When C₇H₃ClN₂O₂ [#2] (at 1.5 GPa) is calculated with rVV10, the cell volume per atom is 11.1 Å^3/atom. In experiments on C7H3ClN2O2 (P-1) at ambient pressure, the volume is 12.91 Å³/atom (294 K, diffraction).